Calculated properties

monoclinic ScBiO<sub>3</sub> (space group Cc, monoclinic), +3% (001) biaxial strain, out-of-plane dimension fixed
functional: GGA-PBEsol
remark: without LO-TO splitting
highest zone-center phonon: 616 cm⁻¹

tetragonal RuCoNiAl<sub>3</sub> (space group P4mm, tetragonal), ε<sub>biax</sub> = -2% in the (110) plane
functional: r²SCAN
lowest optical phonon at the zone centre (negative if imaginary): 140.6 cm⁻¹

tetragonal AgNi<sub>2</sub>VS<sub>4</sub> (space group P-42m, tetragonal), uniaxial [110] strain of -1.2%
functional: HSE06
remark: doubtful
computed band gap: 1.27 eV

tetragonal TiAuAl<sub>2</sub> (space group P4/mmm, tetragonal)
functional: GGA-PBEsol
volume: 15.5 Å³ per atom

orthorhombic Zn<sub>2</sub>GeO<sub>4</sub> (space group Imma, orthorhombic)
functional: HISS
computed smallest direct gap: 4.594 eV
expt.: Zn2GeO4 (R-3): band gap = 4.68 eV

ZrNiCu4 (space group F-43m)
functional: GGA-PBEsol
bulk modulus: 170 GPa

chalcopyrite ZnGeP<sub>2</sub> (space group I-42d, tetragonal), ε<sub>biax</sub> = +1.2% in the (001) plane
functional: GGA-PBEsol
volume: 19.9 Å³ per atom
expt.: unstrained ZnGeP2 (I-42d): volume = 20.05 Å³/atom (diffraction)

Hf2AgIn (space group P4/mmm)
functional: HISS
volume: 20.5 Å³ per atom

CaIrCuZn (space group R3m)
functional: GGA-PBEsol
elastic constant C13: 16.43 GPa
elastic constant C33: 94.17 GPa
elastic constant C44: 14.39 GPa
Poisson's ratio (Hill average): 0.303
longitudinal speed of sound in a polycrystal: 3.790 km/s
transverse speed of sound in a polycrystal: 2.014 km/s

cubic Ni<sub>2</sub>AlSi (space group Fm-3m, cubic)
functional: HSE06
density of states within about 0.2 eV of the Fermi level: 0.206 states/eV per atom
mean Fermi velocity: 11.29 10⁵ m/s
shear modulus (Hill average): 67.38 GPa
Young's modulus (Hill average): 181.6 GPa
elastic constant C11: 245.2 GPa
elastic constant C12: 175.7 GPa

monoclinic SiSSe (space group C2/m, monoclinic), ε<sub>biax</sub> = -1.5% in the (001) plane
functional: rVV10
remark: without LO-TO splitting
highest zone-center phonon: 546 cm⁻¹

SnSi3 (space group Pmmn)
functional: GFN1-xTB (tight binding)
volume: 24.2 Å³ per atom

tetragonal BaO<sub>2</sub> (space group I4/mmm, tetragonal), uniaxial [001] strain of +1.5%
functional: LDA
static dielectric constant: 13.7
expt.: unstrained BaO2 (I4/mmm): static permittivity = 10.7 (298 K, at 2 MHz)

trigonal ZrTiC<sub>2</sub> (space group P-3m1, trigonal)
functional: PET-OMat-S (machine-learned potential)
shear modulus (Hill average): 140.0 GPa
Young's modulus (Hill average): 349.1 GPa
elastic constant C11: 416.5 GPa
elastic constant C12: 137.9 GPa
elastic constant C13: 153.1 GPa
elastic constant C33: 351.5 GPa

GaPO4 (space group C2221)
functional: HSE06+BSE
binding energy of the lowest direct exciton: 1.282 eV
refractive index at 589 nm with excitons: 1.634
expt.: GaPO4 (cristobalite type): refractive index = 1.56 (at 589 nm)

hexagonal NaCaAt<sub>3</sub> (space group P6<sub>3</sub>/mmc, hexagonal)
functional: r²SCAN
lowest optical phonon at the zone centre (negative if imaginary): -78.11 cm⁻¹
mean electronic relative permittivity: 3.572
long-wavelength refractive index (mean over directions): 1.890
birefringence (extraordinary less ordinary index): -0.010

Sc2SeP (space group P63/mmc)
functional: MACE-MPA-0 (machine-learned potential)
shear modulus (Hill average): 59.97 GPa
Young's modulus (Hill average): 145.2 GPa
elastic constant C11: 153.7 GPa
elastic constant C12: 39.58 GPa
elastic constant C13: 51.22 GPa
elastic constant C33: 162.5 GPa

BaRhAg2 (space group R3m)
functional: GGA-PBEsol
bulk modulus: 52 GPa

orthorhombic Zr<sub>4</sub>SiGe<sub>3</sub>Te<sub>2</sub>Se<sub>2</sub> (space group Fmm2, orthorhombic)
functional: MACE-MPA-0 (machine-learned potential)
remark: doubtful: it relaxed to a cell whose proportions differ from the given one's by over 8%
shear modulus (Hill average): 74.18 GPa
Young's modulus (Hill average): 178.8 GPa
highest zone-centre vibration of the computed cell: 253.6 cm⁻¹
energy of mixing from Zr2Si2TeSe and Zr2Ge2TeSe in the P4mm structure: 3.444 meV/atom
Poisson's ratio (Hill average): 0.205
longitudinal speed of sound in a polycrystal: 5.351 km/s

cubic CaIn<sub>3</sub>Pd<sub>4</sub> (space group Im-3m, cubic)
functional: r²SCAN
volume: 18.2 Å³ per atom

orthorhombic CuGeNO (space group Pmc2<sub>1</sub>, orthorhombic)
functional: GGA-PBEsol
volume: 13.1 Å³ per atom

tetragonal Zn<sub>4</sub>AuCu (space group P4/mmm, tetragonal), in the Pd<sub>4</sub>AuCu lattice
functional: HSE12s
density of states within about 0.2 eV of the Fermi level: 0.211 states/eV per atom

tetragonal BaInAlTe<sub>4</sub> (space group P4/nbm, tetragonal)
functional: HSE06
computed band gap: 1.68 eV

tetragonal KInS<sub>2</sub> (space group I-4m2, tetragonal)
functional: GGA-PBEsol
hole mass (harmonic mean over directions): 1.131 m_e
shear modulus (Hill average): 14.94 GPa
Young's modulus (Hill average): 39.15 GPa
elastic constant C11: 83.83 GPa
elastic constant C12: 5.64 GPa